First-principles data

tetragonal FePt₂Cu (I4/mmm) by r2SCAN => volume 13.7 Å³ per atom
CrRu3Si4 (P21) by r2SCAN => volume 12.9 Å³ per atom
monoclinic Pd₅Si₂F₂ (P2₁) by r2SCAN => volume 16.3 Å³ per atom
tetragonal ScIn₃Se₆ (I4₁/amd) by r2SCAN+rVV10 => volume 26.8 Å³ per atom
hexagonal Ti₃NbGe₂ (P6̄2m) by r2SCAN => volume 16.6 Å³ per atom
rhombohedral Sc₃CHS₂ (R3m) by r2SCAN+rVV10 => volume 14.0 Å³ per atom
monoclinic Rb₄Ho₄TcGe (P2₁/m) by r2SCAN => volume 48.9 Å³ per atom
trigonal HfTi₂O₆ (P321), spin polarization neglected by r2SCAN+rVV10 => volume 10.8 Å³ per atom
Ti4Ta (P-1) by r2SCAN => volume 17.7 Å³ per atom
tetragonal Sc₃Ag (I4/mcm) by r2SCAN => volume 22.1 Å³ per atom
monoclinic Ba₂Sr₂MnFeTa₂O₁₂ (C2/m) by r2SCAN => volume 13.0 Å³ per atom
cubic Sn (Pm3̄m), spin polarization neglected by r2SCAN => volume 28.5 Å³ per atom [measured: Sn (I41/amd): volume 27.05 Å³/atom (diffraction)]
triclinic Cu₃(AsO₄)₂ (P1̄) by r2SCAN+U => volume 11.8 Å³ per atom [measured: Cu3(AsO4)2 (P21/c): volume 11.37 Å³/atom (diffraction)]
cubic Mn₃Be (Pm3̄n) by r2SCAN => volume 12.0 Å³ per atom
tetragonal PrMn₂Si₂ (I4/mmm) by r2SCAN => volume 18.0 Å³ per atom [measured: volume 17.05 Å³/atom (diffraction)]
monoclinic SrO₂ (C2) by r2SCAN => volume 15.4 Å³ per atom [measured: SrO2 (I4/mmm): volume 13.76 Å³/atom (diffraction)]
rhombohedral CuAl₃O₆ (R3) by r2SCAN => volume 8.7 Å³ per atom
cubic Li₅Hg₄PbSb₃ (P4̄3m) by r2SCAN+rVV10 => volume 23.5 Å³ per atom
monoclinic Ta₂CuB₂ (C2/m) by r2SCAN => volume 11.3 Å³ per atom
orthorhombic LaMo₃N₅ (Pma2) by r2SCAN => volume 12.3 Å³ per atom
hexagonal Rb₂BeC₁₇ (P6̄2m) by r2SCAN+rVV10 => volume 13.9 Å³ per atom
hexagonal Ni₂TaSi (P6₃/mmc) by r2SCAN => volume 12.4 Å³ per atom
cubic Hf₃WN₆ (Ia3̄) by r2SCAN => volume 12.2 Å³ per atom
monoclinic SrMn₃O₄ (P2₁) by r2SCAN+U => volume 12.8 Å³ per atom